{"compound": "orthorhombic Mn2Ir5ZnP2", "space_group": "Pbam", "method": "PBE", "formation energy per atom [eV per atom]": -0.22}
{"compound": "trigonal CdPbSeTe", "space_group": "P3m1", "method": "PBEsol", "formation energy per atom [eV per atom]": -0.31}
{"compound": "cubic RhO2", "space_group": "Fm-3m", "method": "PBEsol", "remark": "doubtful", "formation energy per atom [eV per atom]": -0.61, "lab value": "RhO2 (P42/mnm): formation enthalpy -244.9 kJ/mol (powder, 298.15 K, solid-state EMF cell)"}
{"compound": "monoclinic SnPtSe4", "space_group": "P2/m", "method": "PBE+D3(BJ)", "formation energy per atom [eV per atom]": -0.39}
{"compound": "monoclinic Ga4Al2P3As3", "space_group": "Pm", "method": "PET-OMat-S (machine-learned potential)", "formation energy per atom [eV per atom]": -0.42}
{"compound": "tetragonal Ca2Al3As3", "space_group": "P4mm", "method": "SevenNet-0 (machine-learned potential)", "formation energy per atom [eV per atom]": -0.46}
{"compound": "trigonal Al3PAs2", "space_group": "P3m1", "method": "AM05", "formation energy per atom [eV per atom]": -0.45}
{"compound": "rhombohedral Sr2N", "space_group": "R-3m", "method": "PBE+D3(BJ)", "formation energy per atom [eV per atom]": -0.63}
{"compound": "YPtGa3", "space_group": "I-4m2", "method": "WC", "formation energy per atom [eV per atom]": -0.73}
{"compound": "rhombohedral ScBiSe2Te", "space_group": "R3m", "method": "PET-OMat-S+D3(BJ) (machine-learned potential)", "formation energy per atom [eV per atom]": -0.87}
{"compound": "monoclinic Mn2CrO4", "space_group": "Cc", "method": "PBE+U", "formation energy per atom [eV per atom]": -2.19}
{"compound": "trigonal ZrRuN2", "space_group": "P-3m1", "method": "PBE", "formation energy per atom [eV per atom]": -0.36}
{"compound": "trigonal HfGeCSi", "space_group": "P3m1", "method": "vdW-DF-cx", "remark": "doubtful: it includes the strain energy of another functional's geometry", "formation energy per atom [eV per atom]": -0.10}
{"compound": "trigonal SbCrNbO6", "space_group": "P321", "method": "PBE+U", "formation energy per atom [eV per atom]": -2.33}
{"compound": "hexagonal WVS4", "space_group": "P-6m2", "method": "PBE+D3(BJ)", "formation energy per atom [eV per atom]": -0.97}
{"compound": "trigonal ordered Mg0.5Zn0.5Se", "space_group": "P3m1", "method": "PBE", "formation energy per atom [eV per atom]": -0.97}
{"compound": "delafossite-type CuTaN2", "method": "MACE-MPA-0+D3(BJ) (machine-learned potential)", "formation energy per atom [eV per atom]": -0.62}
{"compound": "cubic Rb2YAuCl6", "space_group": "Fm-3m", "method": "PBEsol", "remark": "doubtful: it includes the strain energy of another functional's geometry", "formation energy per atom [eV per atom]": -1.71}
{"compound": "TiSi2O6", "space_group": "C222", "method": "LDA", "formation energy per atom [eV per atom]": -3.17}
{"compound": "trigonal Mg4Bi2O9", "space_group": "P-3c1", "method": "PBE", "formation energy per atom [eV per atom]": -1.83}
{"compound": "monoclinic GaAl6", "space_group": "C2/m", "method": "PBE", "remark": "doubtful: it includes the strain energy of another functional's geometry", "formation energy per atom [eV per atom]": 0.01}
{"compound": "monoclinic Ga2GeSiO7", "space_group": "Cm", "method": "LDA", "remark": "doubtful: it includes the strain energy of another functional's geometry", "formation energy per atom [eV per atom]": -2.28}
{"compound": "TaTiSi2", "space_group": "Cmmm", "method": "PBEsol", "formation energy per atom [eV per atom]": -0.45}
{"compound": "BaCuTeF", "space_group": "P4/nmm", "method": "r2SCAN", "remark": "doubtful: it includes the strain energy of another functional's geometry", "formation energy per atom [eV per atom]": -2.09}